Relaxed structures from a DFT study of interstitial P in ZrSiO4 (I41/amd)

They can include metastable forms and reference structures, such as a clean host or a free molecule. Learned potentials proposed many of the starting structures, and made any amorphous part.

A periodic cell (O168PSi42Zr42, charge +3), relaxed in r2SCAN with forces of up to 0.17 eV/Å left:
253
Lattice="-13.2452 0 5.988 -6.6226 -13.2452 0 3.3113 3.3113 14.9701" pbc="T T T"
O -4.532 -8.277 0.32
Si -3.294 -4.946 0.734
O -6.613 -12.798 1.169
O -6.627 -10.36 1.161
O -9.92 -12.806 1.831
O -3.298 -6.165 1.804
O -3.29 -3.734 1.821
Si -6.627 -11.574 2.236
Si -6.617 -4.964 2.243
Zr -3.273 -1.636 2.248
O -7.869 -8.271 2.66
O -5.432 -8.291 2.662
O -5.364 -1.655 2.676
O -1.19 -1.622 2.668
O -12.022 -11.593 3.341
O -7.835 -11.576 3.322
O -7.839 -4.949 3.313
O -5.401 -4.945 3.32
Si -6.659 -8.264 3.73
Zr -9.931 -4.967 3.745
Zr -3.326 -4.931 3.718
Zr -9.935 -11.578 3.751
Si -6.578 -1.645 3.756
O -3.497 -7.007 4.1
O -9.97 -9.491 4.179
O -9.97 -7.05 4.181
O -9.913 -2.863 4.159
O -3.263 -2.863 4.176
O -3.284 -0.419 4.172
O -13.253 -9.491 4.838
O -6.662 -9.479 4.811
O -13.262 -7.059 4.827
O -6.668 -7.044 4.802
O -6.585 -2.866 4.826
O -6.584 -0.426 4.824
O 0.027 -0.383 4.819
Zr -6.628 -11.552 5.234
Si -9.999 -8.27 5.243
Si -3.536 -8.182 5.189
Zr -13.232 -4.963 5.227
Zr -6.619 -4.956 5.236
Si -9.91 -1.644 5.235
Si -3.278 -1.635 5.242
Zr -13.243 -11.584 5.252
O -17.772 -11.568 5.646
O -15.331 -11.58 5.654
O -11.148 -11.566 5.689
O -8.701 -11.559 5.675
O -8.706 -4.956 5.665
O -2.033 -5.002 5.683
O -11.149 -4.948 5.663
O -4.501 -4.939 5.656
O -15.35 -8.278 6.326
O -11.203 -8.274 6.342
O -8.785 -8.27 6.321
O -4.677 -8.234 6.328
O -11.125 -1.645 6.311
O -8.69 -1.638 6.306
O -4.494 -1.637 6.316
O -2.05 -1.632 6.308
Si -16.553 -11.568 6.715
Si -9.923 -11.563 6.748
Zr -6.739 -8.262 6.726
Si -9.93 -4.951 6.732
Si -3.283 -4.929 6.724
Zr -6.594 -1.655 6.726
Zr -13.215 -1.643 6.727
Zr -13.285 -8.275 6.756
O -13.286 -10.359 7.205
O -6.598 -10.348 7.158
O -13.228 -6.194 7.172
O -6.634 -6.191 7.161
O -6.598 -3.751 7.158
O -13.24 -3.738 7.16
O -6.615 0.433 7.165
O 0.049 0.469 7.162
O -16.541 -10.356 7.812
O -9.923 -10.353 7.841
O -9.954 -6.17 7.808
O -3.353 -6.133 7.829
O -9.918 -3.731 7.81
O -3.266 -3.717 7.799
O -9.936 0.465 7.802
O -3.27 0.459 7.817
Si -13.255 -11.604 8.24
Si -6.576 -11.56 8.237
Zr -10.004 -8.258 8.24
Zr -16.6 -8.241 8.216
Si -13.235 -4.961 8.216
Si -6.611 -4.969 8.229
Zr -9.906 -1.634 8.215
Zr -3.285 -1.632 8.224
Zr -3.523 -8.123 8.307
O -7.825 -1.691 8.643
O -1.188 -1.644 8.645
O -12.075 -8.35 8.739
O -7.928 -8.303 8.674
O -5.506 -8.266 8.683
O -5.376 -1.688 8.651
O -11.988 -1.607 8.659
O -14.519 -8.194 8.76
O -14.452 -11.654 9.346
O -18.645 -11.562 9.296
O -12.007 -11.616 9.299
O -14.438 -4.979 9.32
O -7.831 -4.971 9.3
O -5.391 -4.986 9.306
O -12.022 -4.933 9.306
O -1.169 1.666 9.311
O 1.285 1.709 9.29
Zr -16.571 -11.558 9.667
Zr -9.903 -4.916 9.717
Zr -3.306 -4.913 9.731
Si -6.604 -1.739 9.701
Si 0.022 -1.661 9.731
Si -13.214 -1.576 9.713
Zr -3.242 1.661 9.726
Si -13.298 -8.372 9.794
Si -6.724 -8.297 9.756
O -9.924 -7.015 10.137
O -3.284 -2.856 10.146
O -9.923 -2.829 10.146
O -3.281 -0.425 10.143
O -16.611 -9.467 10.197
O -10.017 -9.476 10.224
O -3.357 -7.044 10.163
O -9.868 -0.369 10.178
O -6.669 -9.51 10.821
O -6.692 -7.078 10.817
O -6.611 -2.935 10.793
O -13.217 -2.802 10.792
O -6.606 -0.52 10.776
O 0.031 -0.436 10.794
O -13.439 -9.604 10.854
O -13.06 -7.116 10.919
Zr -13.221 -4.796 11.142
Si -3.335 -8.285 11.231
Si -9.901 -8.209 11.207
Zr -6.614 -5.009 11.23
Si -9.908 -1.614 11.225
Si -3.289 -1.64 11.225
Zr -6.455 1.461 11.167
Zr 0.04 1.646 11.244
O -17.709 -11.581 11.619
O -8.706 -4.952 11.647
O -4.522 -4.955 11.644
O -2.087 -4.952 11.618
O -11.138 -4.929 11.636
O -4.443 1.587 11.607
O -2.04 1.685 11.656
O -15.174 -11.4 11.847
O -15.545 -7.996 12.224
O -8.771 -8.272 12.342
O -4.549 -8.273 12.304
O -11.191 -7.989 12.286
O -4.515 -1.663 12.289
O -11.132 -1.615 12.294
O -8.695 -1.636 12.305
O -2.072 -1.641 12.296
P -12.73 -7.632 12.498
Si -16.56 -11.584 12.728
Zr -6.622 -8.301 12.745
Si -3.297 -4.959 12.713
Si -9.918 -4.945 12.725
Zr -6.601 -1.767 12.726
Zr 0.016 -1.662 12.722
Zr -13.218 -1.594 12.741
Si -3.255 1.67 12.732
Zr -14.447 -9.538 12.846
O -12.983 -6.169 13.077
O -13.226 -3.756 13.117
O -6.558 0.281 13.134
O 0.034 0.434 13.144
O -12.823 -10.611 13.195
O -6.588 -10.377 13.155
O -6.627 -6.223 13.154
O -6.62 -3.803 13.151
O -16.419 -10.228 13.672
O -9.956 -10.336 13.781
O -9.925 -6.165 13.804
O -3.296 -6.184 13.775
O -9.924 -3.727 13.795
O -3.295 -3.742 13.788
O -9.94 0.495 13.821
O -3.273 0.451 13.798
Zr -3.304 -8.267 14.218
Si -6.619 -5.013 14.232
Si -13.185 -4.927 14.225
Zr -9.91 -1.658 14.22
Zr -3.292 -1.654 14.222
Si 0.038 1.647 14.223
Zr -9.912 -8.259 14.306
Si -6.469 1.422 14.264
O -12.004 -1.655 14.641
O -7.829 -1.693 14.647
O -1.202 -1.642 14.635
O -14.557 -8.462 14.66
O -7.83 -8.288 14.66
O -5.396 -8.28 14.65
O -12 -8.154 14.652
O -5.387 -1.699 14.656
O -14.449 -5.046 15.209
O -7.792 1.678 15.175
O -11.995 -4.956 15.294
O -7.838 -4.98 15.301
O -5.399 -4.988 15.291
O -1.186 1.662 15.291
O 1.253 1.653 15.297
O -5.33 1.46 15.381
Si -13.25 -8.298 15.669
Si -6.605 -8.277 15.732
Zr -9.908 -4.955 15.736
Zr -3.323 -4.962 15.704
Si -6.612 -1.682 15.726
Zr -3.25 1.645 15.742
Zr -9.892 1.652 15.757
O -16.64 -9.483 16.117
O -9.926 -2.865 16.136
O -3.296 -2.876 16.145
O -9.904 -0.426 16.141
O -3.277 -0.438 16.138
O -9.926 -9.491 16.156
O -9.89 -7.054 16.163
O -13.181 -9.523 16.742
O -13.324 -7.078 16.751
O -6.62 -7.059 16.802
O -13.247 -2.895 16.771
O -6.614 -2.889 16.806
O -6.648 -0.445 16.785
Si -9.924 -8.274 17.238
Zr -13.236 -4.989 17.212
Zr -6.633 -4.97 17.226
Si -9.92 -1.652 17.215
Zr -6.561 1.649 17.236
O -11.156 -4.98 17.642
O -11.109 1.652 17.638
O -8.685 1.679 17.608
O -8.724 -4.956 17.651
O -4.488 1.666 17.665
O -15.343 -8.304 18.261
O -11.154 -8.261 18.29
O -11.145 -1.651 18.278
O -8.708 -1.658 18.29
Zr -13.246 -8.281 18.685
Si -9.944 -4.967 18.725
Si -9.89 1.663 18.715
O -13.244 -6.186 19.121
O -13.24 -3.754 19.129
O -6.607 2.882 19.125
O -9.889 0.441 19.777
O -9.903 2.884 19.781
Si -13.248 -4.97 20.203
O -12.006 -1.644 20.626

A periodic cell (O64PSi16Zr16, charge +5), relaxed in HSE06:
97
Lattice="6.6226 -6.6226 5.988 6.6226 6.6226 5.988 -6.6226 -6.6226 5.988" pbc="T T T"
O -1.229 -1.681 2.606
O 1.19 -1.645 2.624
Si -0.023 -1.706 3.702
Zr 3.502 1.373 3.851
O 3.263 -2.953 4.138
O 3.323 -0.565 4.17
O -0.005 -2.912 4.788
O 0.01 -0.488 4.796
Zr -0.035 -4.966 5.255
Si 3.3 -1.789 5.25
O 2.092 -5.025 5.637
O 4.559 -4.973 5.65
O 2.102 1.536 5.625
O -4.635 -5.01 5.655
O -2.174 -4.848 5.744
O 4.538 1.589 5.679
O 4.526 -1.752 6.303
O 2.09 -1.72 6.316
Si -3.44 -4.973 6.741
Si 3.314 -5.012 6.71
Zr 0.041 -1.72 6.701
Zr 6.569 -1.545 6.654
Si 3.288 1.599 6.749
Zr 6.589 4.864 6.707
O 0.026 -3.765 7.135
O 6.65 0.437 7.145
O -0.052 -6.183 7.18
O 6.588 -6.119 7.153
O 6.617 2.842 7.161
O 6.866 -3.701 7.674
O -3.286 -6.158 7.843
O 3.309 -6.238 7.772
O 3.335 -3.805 7.809
O 3.296 0.391 7.819
O 3.275 2.826 7.8
Zr -3.349 -8.338 8.191
Zr 3.289 -8.326 8.208
Si 0.005 -4.956 8.225
Zr 3.276 -1.681 8.243
P 6.571 -5.114 8.256
Si 6.602 1.637 8.253
O -1.225 -1.762 8.643
O 1.201 -1.666 8.638
O 7.893 -1.666 8.642
O 5.411 -1.535 8.581
O -1.243 -8.337 8.687
O 1.18 -8.315 8.683
Si 8.16 -3.325 9.013
O 5.45 -5.174 9.247
O 7.854 -5.082 9.245
O 1.201 -4.996 9.309
O -1.218 -4.897 9.303
O 5.391 1.612 9.337
O 7.819 1.571 9.318
Zr 3.241 -5 9.671
Si 0.002 -1.702 9.72
Si 6.535 -1.555 9.693
Zr 3.297 1.638 9.722
Zr 9.891 1.641 9.732
Si -0.027 -8.331 9.766
O 3.273 -9.512 10.118
O 3.313 -7.069 10.108
O 9.516 -3.002 10.09
O 3.337 -2.884 10.118
O 9.947 -0.535 10.084
O 3.318 -0.443 10.164
O 6.912 -3.072 10.262
O -0.063 -7.069 10.796
O 0.021 -2.91 10.804
O -0.052 -0.485 10.797
O -0.009 -9.52 10.893
O 6.56 -0.526 10.883
Zr -0.035 -11.668 11.035
Si 3.288 -8.286 11.173
Zr 0.044 -4.962 11.239
Si 3.31 -1.676 11.216
Si 9.816 -1.71 11.198
Zr 6.595 -5.122 11.303
O 2.099 -4.965 11.61
O 4.537 -4.935 11.579
O 11.084 -1.821 12.196
O 4.532 -8.288 12.252
O 2.094 -8.231 12.283
O 2.083 -1.661 12.291
O 4.543 -1.731 12.289
O 8.627 -1.677 12.29
Si 3.323 -4.902 12.659
Zr 6.588 -1.602 12.86
O 6.617 -3.774 13.027
O 6.57 -6.22 13.126
O 3.347 -6.124 13.741
O 3.278 -3.744 13.777
O 2.86 -10.335 13.868
Zr 3.475 -8.066 14.064
Si 6.599 -4.958 14.153
O 5.384 -4.959 15.232
O 7.802 -4.974 15.239

A periodic cell (O64PSi16Zr16, charge +4, net moment 1 μB), relaxed in HSE06 with forces of up to 0.11 eV/Å left:
97
Lattice="6.6226 -6.6226 5.988 6.6226 6.6226 5.988 -6.6226 -6.6226 5.988" pbc="T T T"
O -1.223 -1.666 2.606
O 1.199 -1.669 2.617
Si -0.011 -1.697 3.696
Zr 3.442 1.382 3.9
O 3.26 -2.958 4.138
O 3.349 -0.577 4.185
O -0.008 -2.91 4.783
O 0.026 -0.501 4.798
Zr -0.035 -4.963 5.267
Si 3.308 -1.799 5.256
O -4.633 -5.03 5.634
O 2.078 -5.024 5.645
O 4.528 -4.97 5.578
O 2.137 1.527 5.74
O 4.566 1.596 5.709
O -2.186 -4.862 5.751
O 4.535 -1.779 6.313
O 2.099 -1.718 6.323
Si 3.313 -5.002 6.696
Zr 0.034 -1.707 6.693
Zr 6.582 -1.551 6.669
Zr 6.597 4.886 6.71
Si -3.461 -4.983 6.758
Si 3.346 1.601 6.802
O 6.558 -6.106 7.118
O 0.019 -3.765 7.139
O -0.057 -6.187 7.188
O 6.655 0.437 7.156
O 6.617 2.849 7.164
O 6.825 -3.693 7.691
O -3.286 -6.172 7.847
O 3.352 -6.229 7.764
O 3.315 -3.799 7.807
O 3.333 2.834 7.842
P 5.887 -4.965 7.871
O 3.359 0.39 7.863
Zr -3.342 -8.326 8.2
Zr 3.299 -8.326 8.213
Si -0.016 -4.956 8.236
Zr 3.279 -1.674 8.251
Si 6.609 1.645 8.255
O -1.226 -1.763 8.644
O 1.204 -1.672 8.634
O 7.88 -1.717 8.636
O 5.407 -1.521 8.595
O -1.231 -8.352 8.683
O 1.19 -8.313 8.684
Si 8.095 -3.442 8.998
O 5.451 -5.162 9.311
O 1.198 -5.004 9.309
O -1.229 -4.887 9.312
O 7.825 1.581 9.318
O 8.03 -5.014 9.44
O 5.405 1.618 9.352
Zr 3.239 -5 9.716
Si 0.005 -1.716 9.711
Si 6.548 -1.558 9.696
Zr 9.895 1.636 9.703
Si -0.02 -8.334 9.766
Zr 3.316 1.638 9.753
O 3.272 -9.508 10.136
O 3.313 -7.074 10.11
O 9.557 -2.956 10.07
O 3.336 -2.886 10.124
O 9.941 -0.512 10.09
O 3.316 -0.449 10.176
O 6.875 -3.052 10.298
O -0.061 -7.076 10.799
O 0.035 -2.91 10.807
O -0.041 -0.492 10.775
O 0.001 -9.53 10.888
O 6.584 -0.513 10.878
Zr -0.009 -11.684 10.975
Si 3.288 -8.282 11.188
Zr 6.687 -5.11 11.214
Zr 0.037 -4.964 11.235
Si 3.315 -1.68 11.225
Si 9.828 -1.71 11.188
O 2.109 -4.972 11.619
O 4.555 -4.954 11.58
O 11.097 -1.805 12.195
O 4.523 -8.297 12.269
O 2.083 -8.214 12.281
O 2.088 -1.663 12.294
O 4.551 -1.728 12.289
O 8.649 -1.675 12.3
Si 3.35 -4.926 12.664
Zr 6.6 -1.614 12.847
O 6.639 -3.764 13.002
O 6.596 -6.228 13.098
O 3.344 -6.149 13.747
O 2.841 -10.321 13.823
O 3.297 -3.752 13.771
Zr 3.447 -8.118 14.101
Si 6.619 -4.962 14.105
O 5.406 -4.962 15.191
O 7.823 -4.976 15.204

A periodic cell (O64PSi16Zr16, charge +3), relaxed in HSE06 with forces of up to 0.22 eV/Å left:
97
Lattice="6.6226 -6.6226 5.988 6.6226 6.6226 5.988 -6.6226 -6.6226 5.988" pbc="T T T"
O -1.272 -1.686 2.671
O 1.137 -1.669 2.682
Si -0.077 -1.682 3.741
Zr 3.373 1.697 3.748
O 3.224 -2.851 4.155
O 3.278 -0.422 4.186
O -0.044 -2.886 4.819
O -0.038 -0.494 4.826
Zr 0.042 -4.869 5.161
Si 3.286 -1.658 5.261
O 2.13 -4.951 5.649
O 4.55 -4.944 5.636
O 2.187 1.626 5.62
O 4.581 1.696 5.647
O -2.034 -4.999 5.677
O -4.482 -4.93 5.698
O 2.072 -1.662 6.337
O 4.512 -1.675 6.323
Si -3.26 -4.925 6.75
Si 3.348 -4.944 6.736
Zr 6.598 -1.685 6.73
Si 3.375 1.686 6.741
Zr 6.519 4.936 6.724
Zr -0.025 -1.736 6.778
O 0.265 -6.208 7.082
O 0.015 -3.833 7.133
O 6.682 0.409 7.146
O 6.62 -6.203 7.154
O 6.608 -3.765 7.186
O 6.643 2.845 7.155
O 3.331 -6.158 7.82
O -3.251 -3.72 7.84
O 3.346 -3.74 7.83
O 3.36 0.465 7.801
O 3.304 2.901 7.821
O -3.315 -6.126 7.855
Si 0.075 -4.988 8.247
Si 6.625 -4.997 8.24
Zr 3.282 -1.626 8.228
Si 6.667 1.625 8.216
Zr 3.279 -8.254 8.324
Zr -3.504 -8.118 8.316
O -1.314 -8.494 8.683
O 1.233 -8.168 8.694
O 7.81 -1.751 8.72
O -1.256 -1.721 8.658
O 1.179 -1.735 8.678
O 5.372 -1.602 8.724
O -1.174 -5.077 9.251
O 1.263 -4.985 9.316
O 5.434 -5.04 9.348
O 7.867 -5.003 9.306
O 5.466 1.594 9.32
O 7.886 1.687 9.298
Si -0.021 -8.322 9.704
Zr 3.346 -4.931 9.69
Si -0.049 -1.707 9.744
Zr 3.348 1.676 9.742
Si 6.583 -1.779 9.769
Zr 9.993 1.692 9.763
O 3.167 -0.401 10.088
O 9.958 -0.398 10.13
O 3.296 -9.466 10.183
O 3.366 -7.013 10.2
O 3.272 -2.848 10.2
O 9.859 -2.843 10.199
O 0.048 -9.531 10.801
O -0.086 -7.102 10.789
O 6.425 -2.993 10.848
O -0.062 -2.922 10.817
O -0.098 -0.475 10.804
O 6.813 -0.524 10.905
Zr 6.8 -5.139 11.179
Zr 0.031 -5.02 11.234
Si 3.094 -1.569 11.184
Si 9.947 -1.59 11.197
Zr 0.047 -11.609 11.265
Si 3.297 -8.246 11.26
O 2.171 -4.976 11.619
O 4.692 -4.778 11.85
O 4.512 -8.265 12.332
O 2.079 -8.238 12.337
O 11.054 -1.66 12.344
O 1.941 -1.609 12.309
O 4.311 -1.382 12.251
O 8.67 -1.388 12.29
P 7.127 -1.045 12.478
Si 3.31 -4.965 12.735
Zr 5.403 -2.934 12.847
O 6.688 -6.341 13.163
O 7.03 -3.995 13.2
O 3.452 -3.613 13.685
O 3.293 -6.12 13.835
Zr 3.279 -8.262 14.22
Si 6.767 -5.192 14.282
O 5.452 -4.948 15.202
O 7.899 -5.14 15.407

A periodic cell (O64PSi16Zr16, charge +2, net moment 1 μB), relaxed in HSE06:
97
Lattice="6.6226 -6.6226 5.988 6.6226 6.6226 5.988 -6.6226 -6.6226 5.988" pbc="T T T"
O -1.228 -1.681 2.615
O 1.208 -1.669 2.633
Si -0.013 -1.696 3.695
Zr 3.452 1.397 3.909
O 3.248 -2.947 4.13
O 3.371 -0.572 4.19
O -0.003 -2.903 4.789
O 0.009 -0.499 4.792
Zr 0 -4.962 5.274
Si 3.303 -1.796 5.255
O 4.424 -5.088 5.433
O -4.595 -5.034 5.635
O 2.073 -5.002 5.679
O 4.569 1.595 5.716
O -2.158 -4.862 5.765
O 2.139 1.525 5.752
O 4.517 -1.799 6.326
O 2.087 -1.683 6.309
Si 3.385 -4.985 6.714
Zr 0.033 -1.691 6.698
Zr 6.587 -1.62 6.671
Zr 6.596 4.944 6.711
Si -3.44 -4.987 6.76
Si 3.346 1.603 6.809
O 6.537 -6.148 7.142
O -0.045 -6.189 7.194
O 0.023 -3.757 7.154
O 6.65 0.413 7.165
O 6.622 2.847 7.17
P 5.762 -4.885 7.705
O 3.289 -6.235 7.778
O 3.165 -3.764 7.811
O 6.9 -3.65 7.758
O 3.352 2.847 7.833
O -3.272 -6.182 7.851
O 3.366 0.387 7.863
Zr -3.34 -8.325 8.204
Zr 3.3 -8.313 8.211
Si 0.007 -4.958 8.243
Zr 3.273 -1.685 8.255
Si 6.596 1.635 8.253
O -1.231 -1.777 8.648
O 1.197 -1.667 8.635
O 5.404 -1.544 8.612
O -1.227 -8.342 8.678
O 1.192 -8.307 8.681
O 7.9 -1.691 8.658
Si 8.079 -3.463 8.988
O 5.459 -5.079 9.274
O 1.204 -5.019 9.327
O -1.218 -4.897 9.311
O 7.813 1.573 9.321
O 5.396 1.619 9.353
O 8.066 -5.021 9.469
Zr 3.287 -4.995 9.694
Si 0.001 -1.746 9.718
Si 6.564 -1.558 9.695
Zr 9.895 1.623 9.695
Si -0.018 -8.327 9.768
Zr 3.288 1.643 9.763
O 3.282 -9.501 10.136
O 3.322 -7.072 10.119
O 9.57 -2.968 10.083
O 3.331 -2.885 10.136
O 9.919 -0.536 10.068
O 3.313 -0.453 10.177
O 6.903 -3.032 10.334
O -0.059 -7.07 10.802
O 0.039 -2.946 10.802
O -0.049 -0.561 10.802
O -0.002 -9.494 10.895
O 6.578 -0.509 10.878
Zr -0.063 -11.72 11.034
Si 3.296 -8.282 11.191
Zr 6.668 -5.1 11.17
Si 3.317 -1.677 11.229
Si 9.825 -1.714 11.186
Zr 0.052 -4.978 11.251
O 2.121 -4.981 11.615
O 4.559 -4.955 11.58
O 11.088 -1.793 12.198
O 4.53 -8.296 12.27
O 2.096 -8.225 12.286
O 2.096 -1.663 12.302
O 4.556 -1.723 12.286
O 8.646 -1.675 12.295
Si 3.354 -4.929 12.661
Zr 6.605 -1.625 12.839
O 6.635 -3.755 12.987
O 6.602 -6.222 13.09
O 3.34 -6.16 13.731
O 2.889 -10.331 13.841
O 3.289 -3.743 13.751
Zr 3.438 -8.132 14.108
Si 6.633 -4.951 14.109
O 5.387 -4.946 15.141
O 7.865 -4.922 15.163

A periodic cell (O64PSi16Zr16, charge +1), relaxed in HSE06 with forces of up to 0.33 eV/Å left:
97
Lattice="6.6226 -6.6226 5.988 6.6226 6.6226 5.988 -6.6226 -6.6226 5.988" pbc="T T T"
P 1.292 0.378 1.248
O -1.199 -1.662 2.663
O 1.244 -1.725 2.701
Si 0.006 -1.65 3.752
Zr 3.319 1.694 3.837
O 3.326 -2.866 4.148
O 3.299 -0.425 4.149
O -0.017 -2.861 4.832
O 0.034 -0.413 4.807
Zr 0.004 -4.938 5.244
Si 3.315 -1.64 5.226
O -2.163 -4.921 5.591
O 4.428 -4.888 5.581
O 2.046 -4.969 5.665
O 2.131 1.644 5.708
O 4.555 1.659 5.669
O -4.683 -5.213 5.991
O 2.105 -1.661 6.308
O 4.536 -1.64 6.299
Si 3.268 -4.961 6.726
Zr 0.01 -1.631 6.731
Zr 6.63 -1.616 6.744
Zr 6.636 4.909 6.682
Si -3.203 -4.925 6.783
Si 3.352 1.651 6.752
O 6.174 -6.039 7.014
O 6.639 2.858 7.127
O -0.042 -6.15 7.153
O -0.032 -3.731 7.157
O 6.604 -3.671 7.159
O 6.649 0.45 7.152
O -3.263 -6.211 7.78
O 3.318 -6.18 7.792
O 3.315 -3.754 7.794
O -3.269 -3.742 7.838
O 3.349 0.435 7.828
O 3.342 2.863 7.827
Zr -3.265 -8.393 8.225
Zr 3.33 -8.27 8.226
Si -0.003 -4.941 8.238
Zr 3.329 -1.683 8.22
Si 6.634 1.663 8.217
Si 6.702 -4.821 8.309
O 1.235 -8.242 8.647
O 1.239 -1.66 8.644
O -1.203 -1.607 8.645
O -1.203 -8.269 8.657
O 5.418 -1.6 8.651
O 7.853 -1.636 8.68
O -1.219 -4.957 9.316
O 1.23 -4.952 9.294
O 5.45 -4.949 9.335
O 5.413 1.668 9.285
O 7.833 1.687 9.305
O 7.831 -4.62 9.519
Zr 3.353 1.622 9.649
Si 0.022 -8.241 9.718
Zr 3.349 -4.985 9.71
Si 0.019 -1.625 9.713
Si 6.623 -1.612 9.742
Zr 9.887 1.649 9.709
O 3.336 -7.096 10.135
O 3.42 -2.894 10.085
O 3.258 -9.552 10.185
O 9.977 -2.849 10.162
O 3.281 -0.452 10.194
O 9.946 -0.42 10.16
O 0.01 -9.466 10.786
O 0.017 -7.038 10.801
O -0.012 -2.858 10.776
O 0.04 -0.411 10.795
O 6.63 -0.38 10.8
O 6.565 -2.791 10.86
Zr -0.196 -11.494 11.146
Si 3.313 -8.302 11.227
Zr 0.034 -4.957 11.204
Si 3.36 -1.729 11.213
Si 9.945 -1.639 11.235
Zr 6.637 -4.91 11.26
O 2.119 -4.984 11.622
O 4.542 -4.984 11.648
O 2.101 -8.288 12.31
O 4.531 -8.285 12.301
O 2.181 -1.991 12.274
O 11.149 -1.669 12.312
O 4.559 -1.644 12.31
O 8.725 -1.64 12.302
Si 3.323 -4.998 12.706
Zr 6.638 -1.62 12.722
O 6.668 -6.168 13.164
O 6.661 -3.729 13.165
O 3.292 -6.202 13.794
O 3.358 -3.81 13.819
Zr 3.322 -8.257 14.232
Si 6.664 -4.951 14.227
O 5.403 -4.951 15.268
O 7.848 -4.94 15.353

A periodic cell (O64PSi16Zr16, net moment 1 μB), relaxed in HSE06 with forces of up to 0.13 eV/Å left:
97
Lattice="6.6226 -6.6226 5.988 6.6226 6.6226 5.988 -6.6226 -6.6226 5.988" pbc="T T T"
P 1.182 0.317 1.271
O 1.265 -1.825 2.725
O -1.188 -1.7 2.668
Si 0.018 -1.679 3.753
Zr 3.301 1.696 3.802
O 3.292 -0.42 4.12
O 3.352 -2.858 4.16
O 0.034 -0.422 4.783
O -0.011 -2.865 4.859
Zr 0.033 -4.952 5.243
Si 3.319 -1.624 5.221
O 4.489 -4.887 5.595
O -4.432 -4.733 5.581
O 2.096 -4.959 5.664
O -2.031 -4.94 5.659
O 2.119 1.644 5.701
O 4.539 1.653 5.665
O 2.108 -1.64 6.304
O 4.536 -1.607 6.299
Si -3.25 -4.863 6.696
Si 3.322 -4.949 6.728
Zr 0.013 -1.644 6.733
Zr 6.629 -1.639 6.732
Zr 6.589 4.876 6.702
Si 3.337 1.652 6.761
O 6.563 -3.694 7.149
O 6.625 2.827 7.131
O 0.013 -6.168 7.162
O 6.019 -6.134 7.157
O 0.009 -3.733 7.179
O 6.648 0.425 7.161
O -3.398 -6.192 7.682
O 3.307 -6.165 7.807
O -3.252 -3.742 7.848
O 3.331 -3.735 7.797
O 3.342 0.44 7.838
O 3.325 2.873 7.825
Zr -3.276 -8.381 8.218
Zr 3.334 -8.266 8.236
Si 0.001 -4.956 8.241
Zr 3.326 -1.649 8.232
Si 6.639 1.64 8.234
Si 6.643 -4.848 8.297
O -1.209 -1.633 8.645
O -1.205 -8.26 8.654
O 1.235 -8.266 8.657
O 1.231 -1.654 8.654
O 7.849 -1.661 8.668
O 5.416 -1.615 8.657
O -1.232 -4.994 9.301
O 1.216 -4.953 9.318
O 5.426 1.659 9.305
O 7.858 1.671 9.303
O 5.424 -4.894 9.374
O 7.812 -4.662 9.484
Si 0.017 -8.265 9.723
Zr 3.33 -4.958 9.725
Si 0.006 -1.645 9.72
Si 6.626 -1.628 9.741
Zr 3.336 1.675 9.722
Zr 9.938 1.655 9.735
O 3.36 -9.459 10.122
O 3.329 -7.042 10.15
O 3.393 -2.872 10.1
O 9.952 -2.858 10.162
O 3.277 -0.435 10.211
O 9.944 -0.431 10.162
O -0.004 -9.484 10.79
O 0.019 -7.054 10.802
O -0.028 -2.885 10.774
O -0.002 -0.441 10.806
O 6.648 -0.399 10.8
O 6.578 -2.807 10.859
Zr -0.045 -11.55 11.202
Si 3.328 -8.264 11.22
Zr 0.017 -4.979 11.219
Si 3.343 -1.705 11.226
Si 9.925 -1.648 11.236
Zr 6.627 -4.921 11.259
O 2.103 -4.968 11.648
O 4.531 -4.973 11.659
O 2.108 -8.285 12.296
O 4.537 -8.267 12.303
O 2.165 -1.97 12.292
O 11.123 -1.701 12.315
O 4.554 -1.642 12.312
O 8.71 -1.64 12.304
Si 3.318 -4.991 12.722
Zr 6.635 -1.632 12.726
O 6.638 -6.181 13.145
O 6.634 -3.739 13.164
O 3.299 -6.204 13.797
O 3.377 -3.802 13.833
Zr 3.32 -8.263 14.227
Si 6.642 -4.969 14.222
O 5.421 -4.98 15.295
O 7.848 -4.971 15.303
